Computed values

Within PBE, a two-dimensional structure of CdMnCl4 (+2% in-plane uniaxial strain perpendicular to the shortest lattice vector) is found to have an electron affinity of 4.3 eV.

Within HSE06, tetragonal CaMgF4 in No. 123 is found to have a calculated smallest direct gap of 8.559 eV.

α-magnesium sulfate (uniaxial strain ε = +1.6% along [010]) was studied in PBEsol, where its volume per atom equals 11 Å3/atom. Experimentally, unstrained MgSO4 (Cmcm) has a volume of 10.96 Å³/atom (4 K, diffraction).

orthorhombic Pb3HfNb2O9 in No. 65 ((100) in-plane biaxial strain of +2%, no out-of-plane cell relaxation) was studied in TPSS, where its density of states within about 0.4 eV of the Fermi energy equals 0.312 states/eV per atom.

Y2Bi2NCl in P3m1 was studied in r2SCAN+D3(BJ), where its volume per atom equals 24 Å3/atom.

Within GFN1-xTB (tight binding), monoclinic ordered Sn0.125Si0.875 in No. 6 (ε_biax = -1% in the (001) plane) is found to have a volume per atom of 23 Å3/atom.

Within PBE+D3(BJ), tetragonal ordered ZnSe0.8Te0.2 in No. 119 (ε_biax = -1% in the (100) plane) is found to have a total energy per atom referenced to zero strain of 1.643 meV per atom and an average in-plane stress (tensile positive) of -1.141 GPa.

Within PET-OMAD-S (machine-learned potential), rhombohedral ordered Hf0.2Zr0.4Ti0.4N in No. 160 (ε_biax = +1.6% in the (0001) plane) is found to have a volume per atom of 11 Å3/atom.

monoclinic RuIrCo2 in No. 12 (uniaxial strain ε = +0.8% along [010]) was studied in PBEsol, where its net magnetic moment μ equals 0.7 Bohr magnetons per atom.

hexagonal W5Mo2N7 in No. 187 (uniaxial strain ε = +1% along [0001]) was studied in r²SCAN, where its avg. transverse strain εT equals -0.306 %.

Within PBEsol, tetragonal ordered PbHf0.5Zr0.5O3 in No. 123 (at a pressure of 9 GPa) is found to have a lowest Γ-point phonon frequency excluding acoustic modes (imaginary reported as negative) of -132.0 cm^-1.

Within MACE-MPA-0+D3(BJ) (machine-learned potential), trigonal ordered Mg0.25Hg0.5Zn0.25S in No. 156 is found to have a volume per atom of 23 Å3/atom.

Within PBEsol, monoclinic palladium diphosphide in No. 15 ((001) in-plane biaxial strain of +1.5%, no out-of-plane cell relaxation) is found to have a mean nearest-neighbour (NN) spacing of 2.267 angstrom, a minimum first-shell distance around Pd of 2.350 angstrom and a longest Pd–X distance (X = first-shell neighbor) of 2.356 angstrom.

orthorhombic GdGaB4 in No. 65 was studied in PBE+U, where its ΔEf equals -0.3 eV per atom.

trigonal MnVAs2 in No. 164 was studied in SevenNet-0 (machine-learned potential), where its ΔEf equals -0.4 eV per atom.

Within PBEsol, anatase titanium dioxide ((001) in-plane biaxial strain of +2.4%, no out-of-plane cell relaxation) is found to have an electron effective mass m* of 0.59 mₑ. In the lab, unstrained TiO2 (anatase, I41/amd) shows an electron mass of 1 m_e (approximate).

Au2In in Amm2 (-1.5% biaxial strain in the (001) plane) was studied in PET-MAD-S 1.6 (machine-learned potential), where its total energy per atom referenced to zero strain equals 2.040 meV per atom and its average in-plane stress (tensile positive) equals -1.065 GPa.

double perovskite cesium silver antimony bromide was studied in PBE, where its ρ_calc equals 4.402 g/cc, its mean nearest-neighbour (NN) spacing equals 3.070 angstrom, its unit-cell parameter a equals 11.37 angstrom and its mean distance between the antimony site and the 6 closest atoms equals 2.828 angstrom. Experimentally, Cs2AgSbBr6 (Fm-3m) has a = 11.158 Å (single crystal, single-crystal X-ray diffraction).

hexagonal Hf3In2Ga3 in No. 187 was studied in PBEsol, where its density of states within about 0.2 eV of the Fermi energy equals 0.553 states/eV per atom.

Within PBE, SrBiSbO6 in P312 (at 20 GPa) is found to have a volume per atom of 13 Å3/atom.

Within LAK, monoclinic Ru2CoNi in No. 10 (remark: doubtful: it includes the strain energy of another functional's geometry) is found to have a ΔEf of 0.3 eV per atom.

BN in F-43m was studied in LAK, where its calculated band-gap energy equals 5.5 eV. In the lab, it shows a band gap of 6.2 eV (zincblende, 298 K).

Within HSE06@PBE, trigonal InGa2P3 in No. 156 (ε_biax = -3.6% in the (11-20) plane) is found to have a calculated smallest direct gap of 1.550 eV.

Within LAK, rhombohedral ordered Mg0.25Cd0.125Zn0.625S in No. 160 is found to have a calculated band-gap energy of 2.6 eV.